double perovskite La<sub>2</sub>MgO<sub>6</sub>Zr | r²SCAN+D3(BJ) | mean atomic volume 13 A^3/atom
Cs2WBr6 [Fm-3m] | DFT (r2SCAN) | mean atomic volume 35 A^3/atom; vs observed: volume 34.34 Å³/atom (diffraction)
Y$_2$O$_2$BrI [P4mm], neutral Br vacancy, periodic cell with 48 atoms | rVV10 | net spin magnetic moment per cell 1 μB | largest local spin magnetic moment μ<sub>spin</sub> 0.027 μB
orthorhombic SnTi<sub>5</sub>(100) surface [Cmmm], 4.0 Å thick film | hybrid DFT (HSE06) | density of states within about 0.2 eV of the Fermi energy 0.645 states/eV per atom
orthorhombic MgSb<sub>2</sub>Sr<sub>2</sub>(100) surface [Cmc2<sub>1</sub>], 9.5 Å thick film | DFT (r2SCAN) | computed VBM–CBM gap 0.9 eV
epsilon-iron monosilicide [P2<sub>1</sub>3] | DFT (LDA) | computed highest occupied to lowest unoccupied eigenvalue gap 0.135 eV
hexagonal AuLuSi(11-20) surface [P-6m2], 4.3 Å thick film | r²SCAN+SOC (remark: doubtful) | density of states within about 0.2 eV of the Fermi energy 0.768 states/eV per atom
keatite (silica), Cr<sub>Si</sub> defect (site 1 of 2), substitution level 1/12 | hybrid DFT (HSE06) | cell parameter a 7.533 Å | c-axis lattice parameter 9.136 Å | ⟨d⟩ from the doped site to its 4 NNs 1.744 Å | change in cell volume per atom 1.454 %
tetragonal IrLaOSb [P4/nmm], neutral Sb<sub>Ir</sub> defect, 32-atom supercell | r²SCAN+SOC | density of states within about 0.4 eV of the Fermi energy 0.274 states/eV per atom
tetragonal Au<sub>3</sub>TiZn<sub>2</sub>(110) surface [P4/mmm], 4.3 Å thick film | PBEsol+SOC | net spin moment 0.2 μ_B/atom
rhombohedral CuPtSrZn [R3m], Ag<sub>Zn</sub> defect, substitution level 1/8 | hybrid DFT (HSE06) (remark: doubtful) | substitutional energy 0.9 eV
trigonal BaGaHSn(11-20) surface [P3m1], 11.3 Å thick film | WC | computed VBM–CBM gap 0.4 eV
Ba3MgTaNbO9 [P3m1], neutral Ba interstitial, 30-atom cell, from the pure elements | DFT-PBEsol | defect formation energy 7.6 eV
orthorhombic Pd<sub>11</sub>V(010) surface [Cmmm], 5.8 Å thick film | hybrid DFT (HSE06) | density of states within about 0.2 eV of the Fermi energy 0.711 states/eV per atom
monoclinic SeTe<sub>4</sub>Zn<sub>5</sub> [Cm], neutral Va<sub>Te</sub> defect (site 2 of 4), 30-atom supercell | GW (G0W0 from r²SCAN) | computed largest energy gap near the Fermi level 2.093 eV | computed highest occupied to lowest unoccupied eigenvalue gap 2.093 eV
Sn2Ge3 [C2/m] | DFT (LDA) | density of states within about 0.4 eV of the Fermi energy 0.109 states/eV per atom
Ga3N2P [Imm2], (100) surface, 5.1 Å film | DFT-PBEsol | computed VBM–CBM gap 1.0 eV
tetragonal Ag<sub>4</sub>CaY<sub>3</sub> [P4/mmm], neutral Va<sub>Y</sub> defect (site 3 of 3), 32-atom supercell, referenced to the pure elements | DFT-PBEsol | defect formation energy 2.4 eV
cubic F<sub>6</sub>Fr<sub>2</sub>LuRb(110) surface [Fm-3m], 10.2 Å thick film | HISS | electron affinity 1.6 eV
orthorhombic NbO<sub>4</sub>V [Cmcm] | TPSS | net spin moment 0.3 μ_B/atom
tetragonal CrMg<sub>3</sub>Pt<sub>12</sub> [P4/mmm], Ca<sub>Mg</sub> defect (site 1 of 2), substitution level 1/6 | PBEsol+DMFT | largest paramagnetic-state d-shell local moment at long times 3.714 μB | max. d-shell μ<sub>inst</sub> 3.916 μB
Sr3PbTe4 [P4/mmm], (110) surface, 13.1 Å film | DFT (LDA) | electron affinity 3.1 eV
monoclinic InNbO<sub>4</sub> (indium niobate) [C2/m] | DFT-PBEsol | heat of formation -2.3 eV per atom
tetragonal Be<sub>2</sub>CdHgTe<sub>4</sub> [I-4] | WC | electron band mass 0.14 m₀
CdZn3SeS2Te [Imm2] | Stillinger-Weber (force field) | transverse acoustic velocity v<sub>T</sub> in polycrystalline form 2.591 km s⁻¹ | elastic Debye temperature θ<sub>D</sub> 299.1 K
monoclinic CrPS<sub>4</sub> (chromium thiophosphate) [C2/m], Ge<sub>P</sub> defect, substitution level 1/6 | hybrid DFT (HSE06) | computed largest energy gap near the Fermi level 1.457 eV | net spin magnetic moment per cell 17 μB | largest local spin magnetic moment μ<sub>spin</sub> 3.021 μB; vs observed: undoped CrPS4 (C2/m): optical gap 1.4 eV (optical absorption edge)
hexagonal Au<sub>2</sub>InSr [P6<sub>3</sub>/mmc], neutral Va<sub>Au</sub> defect, 32-atom supercell | DFT (r2SCAN) | avg. 1NN radial relaxation around the defect (+ outward, − inward) -0.016 Å | largest host-atom relaxation distance 0.087 Å
monoclinic Ca<sub>3</sub>Ge<sub>5</sub>P<sub>6</sub>Sn [Cm] | hybrid DFT (HSE06) | computed VBM–CBM gap 0.0 eV
rhombohedral S<sub>8</sub>TaZr<sub>3</sub> [R-3m] | TM | density of states within about 0.4 eV of the Fermi energy 0.312 states/eV per atom
monoclinic Cd<sub>2</sub>Hg<sub>3</sub>STe<sub>4</sub> [Cm], neutral Va<sub>Te</sub> defect (site 4 of 4), 30-atom supercell, referenced to the pure elements | PET-MAD-S 1.6 (machine-learned potential) | defect formation energy 1.3 eV
BCPdY, film, in (100) orientation,, approximately 9 Å thick, indexed in the ordered unit cell, with Cu on the outermost Pd sites | hybrid DFT (HSE06) | work function Φ 3.2 eV
trigonal Sb<sub>2</sub>SeY<sub>3</sub> [P-3m1] | DFT (r2SCAN) | cell parameter a 4.294 Å | c-axis lattice parameter 10.48 Å | volumetric mass density 5.845 g/cm³ | mean NN distance 3.018 Å | smallest interatomic separation 2.982 Å